With DFT (PBE), we obtain for BiAlPd4Y4 (P4/m) (+3% uniaxial strain along [100], other dimensions held) a mean distance to the closest neighbouring atom of 2.872 Å, a shortest Y nearest-neighbour distance of 2.891 Å and a maximum first-shell Y–neighbour separation r_max of 3.507 Å.

Calculations on TaSiC2 (P63mc) (+3.6% biaxial strain in the (0001) plane) with LAK yield a computed energy band gap of 0.00 eV.

With vdW-DF-cx, we obtain for 2H-silicon carbide (P63mc) (started as wurtzite) (remark: doubtful: it includes the strain energy of another functional's geometry) a relative energy vs. the R3m polymorph of 5.55 meV atom⁻¹.

With rev-vdW-DF2, we obtain for ScInPI (P4mm) (at 3 GPa) a DOS near EF (about ±0.2 eV) of 0.333 states/eV per atom and a Fermi velocity averaged over the Fermi surface of 3.933 10⁵ m/s.

With r2SCAN meta-GGA, we obtain for MoTaTiSi6 (P2) an average nearest-neighbor distance at the 10-coordinate Ta site of 2.673 Å.

With rev-vdW-DF2, we obtain for AlP2N3 (C2/m) (-0.5% biaxial strain in the (001) plane) a lattice parameter a of 13.59 Å, a b-axis length of 3.140 Å, a lattice constant c of 8.062 Å, a density ρ of 2.987 g/cc, a mean distance to the closest neighbouring atom of 1.717 Å and a shortest N nearest-neighbour distance of 1.659 Å.

With DFT (PBE), we obtain for a sheet of Sb2S3 an E_vac − E_VBM of 5.89 eV.

Calculations on InGaO3 (R3c) (-1.6% biaxial strain in the (11-20) plane) with DFT-LDA yield a volume per atom of 10.7 A^3/atom. In experiments on unstrained InGaO3 (P63/mmc), the volume is 11.42 Å³/atom (diffraction).

Calculations on PdLiSi2 (Cmcm) with r2SCAN meta-GGA yield a DOS near EF (about ±0.2 eV) of 0.380 states/eV per atom.

Calculations on Zr2CaSrO6 (P4/mmm) with LDA+U yield a volume per atom of 13.6 A^3/atom.

Calculations on Al2SeTe2 (R-3m) with DFT-LDA yield a volume per atom of 24.3 A^3/atom.

Calculations on AlTaO4 (I41/a) with DFT (PBE) yield a relative energy vs. the P-4m2 polymorph of -152.6 meV atom⁻¹.